Simulation summary

Crystal; Symmetry; System; Functional; Remark; Result; expt.
La₂Cu₃Si; P6₃/mmc; -; r2SCAN+rVV10; -; formation energy -0.34 eV atom⁻¹; -
GaSb(100); I4̄m2; 10.9 Å slab; HSEsol; -; calculated energy band gap 0.00 eV; bulk GaSb (F-43m): band gap = 0.8 eV (80 K, optical absorption edge)
CdSn₃Te₄; P4/mmm; Cu_Sn (site 1 of 2), on 1 of 12 sublattice sites; hybrid DFT (HSE06); -; DOS within ~0.4 eV of E_F 0.225 states/eV per atom; -
SrPdAuSi₂; I4̄m2; -; DFT (PBEsol); without LO-TO splitting; highest-frequency Γ mode without LO–TO splitting 354 1/cm; -
Ni₄CuSe₈; F4̄3m; -; HSE12; -; calculated energy band gap 0.00 eV; -
FeIr₇; Fm3̄m; neutral V_Ir (site 1 of 3), periodic cell with 32 atoms; HSE12s; doubtful; total magnetization of the cell 0.657 Bohr magnetons; -
Li₄Mn₂Br₇Cl; P1; near pair; DFT (PBEsol); -; "total magnetization of the cell 20 Bohr magnetons; max. atomic spin moment m_s 4.474 Bohr magnetons; pair interaction energy (negative = attractive) 0.014 eV"; -
CaLaAgSi₃; Fmmm; As_Si (site 1 of 2), on 1 of 12 sublattice sites; DFT (r2SCAN); -; DOS within ~0.4 eV of E_F 0.360 states/eV per atom; -
ScCuOS(112̄0); R3̄m; 9.0 Å slab; hybrid DFT (HSE06); -; calculated direct gap E_g,dir 2.222 eV; -
In₂GaAl₃Sb₆; P1; neutral V_Sb (site 3 of 3), 36-atom cell, chemical potentials of the pure elements; r2SCAN+rVV10; doubtful; E_f 3.09 eV; -
Ca3Mg4Sc; P4/mmm; (110) surface, 13.4 Å film; DFT (r2SCAN); -; WF 3.26 eV; -
KYbS₂; -; (112̄0) thin film, ≈8 Å thick, K → Cs substitution at the outermost K sites; hybrid DFT (HSE06); 4f levels left out; conduction band minimum below the vacuum level 1.41 eV; -
Ti₃Cu₄Al; Pmm2; Ge_Al, on 1 of 4 sublattice sites; r2SCAN+SOC; doubtful: it includes the strain energy of another functional's geometry; substitution energy E_sub 0.14 eV; -
Ca2Pd2Cu; Immm; (100) surface, 6.4 Å film; DFT (PBEsol); -; WF 3.49 eV; -
Mg₂MnNi₃; P6₃/mmc; -; DFT (PBEsol); -; net magnetic moment μ 0.61 μB per atom; -
TlCoBiCl₆; P312; -; DFT (PBEsol); doubtful; calculated widest DOS gap near the Fermi level E_F 0.785 eV; -
LaOs₂Cu₂C; P4/mmm; -; MS1; -; calculated energy band gap 0.00 eV; -
CaPtCuGa₂(100); I4̄m2; 6.2 Å slab; DFT (PBEsol); -; DOS within ~0.2 eV of E_F 0.472 states/eV per atom; -
cubic MgO₂; -; Co_Mg, on 1 of 16 sublattice sites; hybrid DFT (HSE06); -; "unit-cell edge length a 4.834 angstrom; average bond length at the dopant site (6 nearest neighbors) 2.085 angstrom; ΔV/V (per-atom volumes) 0.056 %"; -
1T-PdTe₂; -; -; DFT (LDA); -; DOS within ~0.4 eV of E_F 0.467 states/eV per atom; -
Pd₂AuSn; P4/mmm; Cd_Sn, on 1 of 8 sublattice sites; HSE03; -; DOS within ~0.4 eV of E_F 0.374 states/eV per atom; -
Zr₂WGe₂(100); P4/mbm; 6.8 Å slab; hybrid DFT (HSE06); -; WF 4.01 eV; -
Ag₄Al₇(001); C2/m; 13.1 Å slab; hybrid DFT (HSE06); -; WF 4.32 eV; -
BaLaVO₄; Cmcm; -; MACE-MPA-0 (machine-learned potential); -; mean atomic volume 14.8 Å³/atom; -